First-principles data

Cu2ZrF6 [P-31m]; HSE06+D3; net magnetic moment μ 0.00 μB/atom
Rb$_4$N$_5$(N$_3$)I$_2$ [Amm2], element: N; PBEsol, harmonic; lowest non-acoustic phonon frequency at Γ using the PBEsol functional (negative values denote imaginary modes) 30 cm-1; highest Γ-point phonon frequency without LO-TO splitting (PBEsol) 2078 cm-1; lowest cell-doubling zone-boundary phonon frequency from PBEsol (imaginary frequencies given as negative) 15 cm-1; largest imaginary phonon frequency from PBEsol (shown as negative, 0 if none) 0 cm-1; maximum lattice vibrational frequency at the PBEsol level 2098 cm-1; mean vibrational frequency calculated with the PBEsol functional 386 cm-1
SmTiO$_3$Cl [C2/m]; DFT (r2SCAN); density ρ 5.01 g/cm3; energy relative to competing phases -8 meV/atom
scheelite-type EuNbO$_4$; DFT (r2SCAN); average volume per atom 12.9 Å^3/atom
NaIrB [P6$_3$/mmc]; DFT (r2SCAN); average volume per atom 16.3 Å^3/atom
BiOF [Pnma]; hybrid DFT (HSE06); calculated smallest direct gap 4.74 eV; density ρ 9.04 g/cm3; energy relative to competing phases 13 meV/atom; vs experiment: BiOF (P4/nmm): band gap = 3.4 eV; BiOF (zavaritskite, P4/nmm): density = 9.21 g/cm³ (from X-ray cell)
NaLaFeO$_4$ [P4/nmm]; r2SCAN+U (remark: the magnetic order is undecided); highest magnetic moment on any atom 3.23 Bohr magnetons; magnetization 0.52 T; magnitude of the spin polarization at the Fermi level 100 %; energy change from FM to the most stable non-FM ordering 2 meV per magnetic atom
LaRu3Si2 [Imma]; DFT (r2SCAN); density ρ 8.35 g/cm3; atomization energy per atom 6.04 eV/atom; density of states at the Fermi energy 0.74 per eV per atom
TlLu(CO$_3$)$_2$ [P2$_1$/m]; PBE0; calculated band gap E$_g$ 6.12 eV
RbSrFe4As4 [P4/mmm]; DFT (r2SCAN); modulus of rigidity 25 GPa; modulus of elasticity in tension 62 GPa
Ba$_3$In$_2$W$_2$O$_{12}$ [P$\bar{4}$m2]; hybrid DFT (HSE06); calculated band gap E$_g$ 4.51 eV
cubic K$_2$SiF$_6$; an optimally tuned hybrid; calculated band gap E$_g$ 13.70 eV; vs experiment: optical gap = 9.6 eV (powder, 7.3 K, exciton peak in synchrotron VUV luminescence excitation spectrum)
Cs$_2$Cu$_3$Si$_3$P$_6$ [R32]; DFT (r2SCAN); formation enthalpy -0.30 eV/atom
Zn4MnSe5 [Cm]; hybrid DFT (HSE06); calculated smallest direct gap 2.53 eV
KMgFeF6 [Ima2]; r2SCAN+U; average volume per atom 15.4 Å^3/atom
Mn$_2$SiO$_4$ [Fd$\bar{3}$m]; r2SCAN+U; highest magnetic moment on any atom 4.22 Bohr magnetons; magnetization 0.00 T; energy change from FM to the most stable non-FM ordering -75.7 meV per magnetic atom; vs experiment: Mn2SiO4 (tephroite, Pnma): ordered moment = 2.56 μB (single crystal, for Mn, 20 K, M1 site, antiferromagnetic component, in applied magnetic field, polarized neutron diffraction)